DFT results

r2SCAN+U predicts that KNiInF$_6$ (space group #163) has an average nickel spin moment with its induced spin polarisation included of 2 μB.
DFT (r2SCAN) predicts that Pd$_8$InP$_2$ (space group #12) has an absorption cross section per particle volume (C$_{abs}$/V) for a small sphere immersed in water, 400 to 700 nm of 21 μm²/μm³ and an absorption cross section per particle volume (C$_{abs}$/V) for a small sphere immersed in water, 700 to 1350 nm of 5.3 μm²/μm³.
DFT (r2SCAN) predicts that Ba3IrO6 (space group P4/mnc) has a ⟨V$_{Bader}$⟩(Ba) of 23.8 Å3, a ⟨V$_{Bader}$⟩(Ir) of 10.5 Å3 and a ⟨V$_{Bader}$⟩(O) of 14.4 Å3.
DFT (r2SCAN) gives the 119Sn Mössbauer spectrum of Rh3PtSn4 (space group Pm) a site-averaged isomer shift δ$_{IS}$ (CaSnO$_3$ or SnO$_2$ reference) of 1.74 mm/s.
r2SCAN shifted to the HSE06 gap predicts that HgPa$_2$F$_9$ (space group #191) has a n(E ⊥ c) at 589 nm of 1.76 and a refractive index n$_c$ at 589 nm of 1.79.
r2SCAN+rVV10 shifted to the HSE06 gap gives C$_{12}$H$_{12}$BrP (space group #12) a 589 nm refractive index for polarization 4° off the c-axis of 1.74, a refractive index at 589 nm nearly normal to the bc plane of 1.90 and a refractive index n$_b$ at 589 nm of 1.98.
r2SCAN+U shifted to the HSE06 gap gives MgV2O2F6 (space group P1) a photon energy at which the direct absorption coefficient reaches 1 μm⁻¹ of 3.13 eV, a theoretical blueshift of the absorption onset from the bandgap of 0.00 eV, a photon energy at which the direct absorption coefficient reaches 10 μm⁻¹ of 3.86 eV, a direct absorption coefficient at 589 nm of 0.00 per μm and a theoretical maximum power conversion efficiency of a 0.5 μm thick solar cell from direct absorption of 2.5 %.
hybrid DFT (HSE06) predicts that CsPH$_2$ (space group #44) has a theoretical band gap of 2.8 eV.
DFT (r2SCAN) gives Pd$_{14}$AgAl (space group #38) an average volume per atom of 15 Å3/atom.
r2SCAN+U predicts that LiV$_6$O$_{13}$ (space group #12) has an average volume per atom of 11 Å3/atom. Experiment gives it a volume of 11.22 Å³/atom (293 K, diffraction).
DFT (r2SCAN) gives Y2IrAl8 (space group P4/mmm) a reflectivity (450 nm) of 59 %, a reflectivity (550 nm) of 54 %, a reflectivity (633 nm) of 56 % and a reflectivity (650 nm) of 56 %.
DFT (r2SCAN) predicts that SmPtF$_7$ (space group #14) has a minimum Pt–F interatomic distance of 1.94 Å and a minimum Sm–F interatomic distance of 2.22 Å.
DFT (r2SCAN) gives LaZnZr2N4 (space group Cmcm) a density of electronic states at ε$_F$ of 0.17 per eV per atom.
DFT (r2SCAN) gives Hf$_4$InC$_3$ (space group #194) a minimum Hf–C interatomic distance of 2.22 Å and a minimum Hf–In interatomic distance of 3.14 Å.
r2SCAN+rVV10 gives CaTeSe$_2$ (space group #123) a L* value of 98, an a* coordinate in CIELAB color space of -4, a CIE b* of 11 and a chroma (C*$_{ab}$) of 12.
DFT (r2SCAN) gives Y$_{12}$Cu$_5$Sn (space group #71) an average volume per atom of 26 Å3/atom.
DFT (r2SCAN) gives NaInSi$_2$O$_6$ clinopyroxene an elastic tensor component C$_{44}$ of 52.2 GPa, an elastic tensor component C$_{55}$ of 44.5 GPa, an elastic tensor component C$_{66}$ of 71.7 GPa, an elastic tensor component C$_{15}$ of 13.2 GPa, an elastic tensor component C$_{25}$ of 7.5 GPa and an elastic tensor component C$_{35}$ of 14.9 GPa.
DFT (r2SCAN) gives CuAs$_2$Te (space group #12) an elastic tensor component C$_{44}$ of 29.3 GPa, an elastic tensor component C$_{55}$ of 45.4 GPa, an elastic tensor component C$_{66}$ of 36.6 GPa, an elastic tensor component C$_{15}$ of 25.0 GPa, an elastic tensor component C$_{25}$ of -5.7 GPa and an elastic tensor component C$_{35}$ of 9.1 GPa.
DFT (r2SCAN) gives LaMgPdZn2 (space group Imm2) an average volume per atom of 21 Å3/atom.
DFT (r2SCAN) gives LaY2Mg9 (space group R-3m) a logarithmic volume derivative of the magnetic moment of 1.19 and an incompressibility K of 42.1 GPa.
r2SCAN+U predicts that MnVO4 (space group C2/m) has an energy above hull (E$_{hull}$) of 18 meV atom⁻¹ and a crystallographic density D$_x$ of 3.95 g/cm3.
r2SCAN+rVV10 gives C$_{10}$H$_{14}$N$_2$O$_4$Se (space group #4) an effective mass of holes in the b direction of 11 m0 and a hole effective mass at 10° from the a* axis of 40 m0.
r2SCAN+rVV10 gives Rb$_6$CaTe$_4$ (space group #186) a calcium electric field gradient (V$_{zz}$) of 0.33 ×10²¹ V/m², an electric field gradient asymmetry η at the calcium nucleus of 0.00, a magnitude of C$_Q$(Ca) of 0.329 MHz and a frequency of the uppermost Ca NQR line of 0.071 MHz.
DFT (r2SCAN) gives La$_4$Ge$_2$Bi (space group #122) an E$_{form}$ of -1.0 eV per atom.
DFT (r2SCAN) gives Rb$_3$Nb$_3$O$_6$(BO$_3$)$_2$ (space group #157) an average volume per atom of 14 Å3/atom.
r2SCAN+rVV10 shifted to the HSE06 gap gives Bi$_4$GeS$_7$ (space group #8) a n(589 nm) nearly ⊥ ab of 4.00, a refractive index n$_b$ at 589 nm of 5.01 and a refractive index at 589 nm for light polarized at 7° to a of 4.94.
r2SCAN+rVV10 gives Ba$_2$Al$_2$Sb$_3$ (space group #12) an elastic tensor component C$_{44}$ of 17.7 GPa, an elastic tensor component C$_{55}$ of 21.6 GPa, an elastic tensor component C$_{66}$ of 12.3 GPa, an elastic tensor component C$_{15}$ of -5.1 GPa, an elastic tensor component C$_{25}$ of 0.7 GPa and an elastic tensor component C$_{35}$ of 2.1 GPa.
DFT (r2SCAN) predicts that TiAl (space group Pmma) has a density of electronic states at ε$_F$ of 0.54 per eV per atom.
r2SCAN+U+rVV10 predicts that FePdBr$_7$ (space group #7) has a theoretical band gap of 0.9 eV.
r2SCAN+U gives FeNbMoO$_6$ (space group #102) an iron electric field gradient (V$_{zz}$) of 14.5 ×10²¹ V/m², an electric field gradient asymmetry η at the iron nucleus of 0.31, a niobium electric field gradient (V$_{zz}$) of -11.3 ×10²¹ V/m², an electric field gradient asymmetry η at the niobium nucleus of 0.58, a magnitude of C$_Q$(Nb) of 87.4 MHz and a frequency of the uppermost Nb NQR line of 14.2 MHz.
r2SCAN+rVV10 predicts that NaInPaBr6 (space group P-31c) has a sodium electric field gradient (V$_{zz}$) of 0.057 ×10²¹ V/m², an electric field gradient asymmetry η at the sodium nucleus of 0.00, a magnitude of C$_Q$(Na) of 0.144 MHz, a frequency of the uppermost Na NQR line of 0.072 MHz, an indium electric field gradient (V$_{zz}$) of 0.43 ×10²¹ V/m² and an electric field gradient asymmetry η at the indium nucleus of 0.00.
DFT (r2SCAN) gives Tl3Zn2F7 (space group I4/mmm) a zinc electric field gradient (V$_{zz}$) of -1.71 ×10²¹ V/m², an electric field gradient asymmetry η at the zinc nucleus of 0.00, a magnitude of C$_Q$(Zn) of 5.03 MHz and a frequency of the uppermost Zn NQR line of 1.51 MHz.